First-principles data

Crystal, Space group, System, Theory, Remark, Computed band gap [eV], expt.
RhNbZr2, "P4/mmm, tetragonal", -, r2SCAN, -, 0.00, -
PtTeBr2, P21/m, -, HSEsol, -, 1.62, -
Pb2ScNaO6, "R3, rhombohedral", "+1% (10-10) biaxial strain, out-of-plane dimension fixed", HSE06, -, 1.88, -
Ga3Cd3As3SeS2, "Cm, monoclinic", -, HSE06, -, 1.22, -
InCuPdHf, "F-43m, cubic", "+4.5% (110) biaxial strain, out-of-plane dimension fixed", HSE06, -, 0.00, -
Ba3V2O8, R-3m, at 12 GPa, PBEsol, -, 3.93, "Ba3V2O8 (R-3m) at ambient pressure: band gap = 3.8 eV (powder, diffuse reflectance)"
TiZrHf2O8, "Imm2, orthorhombic", -, HSE06, -, 4.26, -
PtNbTa2S8, "Pmm2, orthorhombic", -, HSE06+D3(BJ), -, 0.00, -
BeZn3S3Se, R3m, -, DD-RSH-CAM, -, 4.07, -
CdMg2O3, "P-3m1, trigonal", pressurized to 6 GPa, GW (G0W0@r²SCAN), -, 4.29, -
AlZn2AgSe4, "I-42m, tetragonal", -, HSE06, -, 2.23, -
K2TeS2, Cmc21, -, HSE06, -, 1.84, -
w-BN, -, -, HLE17, -, 6.69, "BN (hexagonal, P63/mmc): band gap = 6.4 eV (approximate)"
Ge3HfO8, "C2/m, monoclinic", -, TASK, -, 3.46, -
AlB3P2As2, "P3m1, trigonal", (0001)-plane biaxial strain: -2%, HSEsol, -, 0.00, -
AsTe2, "C2/m, monoclinic", lattice parameters set to SbTe2 values, HISS+SOC, -, 0.45, -
TiWSe2Te2, P-6m2, on the lattice of NbWSe2Te2, HSE06, -, 0.00, -
SnPb2Mg2S5, "R3m, rhombohedral", uniaxial strain ε = -1.2% along [0001], MS0, -, 0.66, -
AlAgO2, "Pna21, orthorhombic", applied [001]–[010] shear of +2.4%, DD-RSH-CAM, "doubtful: differences from other cells or methods may come from unequal k-meshes, smearings or other settings", 3.97, unstrained AlAgO2 (Pna21): band gap = 2.83 eV
Ni2ZrMg, "Fm-3m, cubic", -, r2SCAN, -, 0.00, -
Zn3CdS3Te, "P3m1, trigonal", -, HSE06, -, 1.13, -
CaSbO2Cl, "P21/m, monoclinic", (001)-plane biaxial strain: +1%, evGW@r²SCAN, -, 5.66, -
MoN, "P63/mmc, hexagonal", -, HSE06, -, 0.00, "MoN (hexagonal, ordered, P63mc): band gap = 0 eV (a metal, no gap)"
PoAlGaSe4, "I-4, tetragonal", -, SCAN+rVV10, -, 1.45, -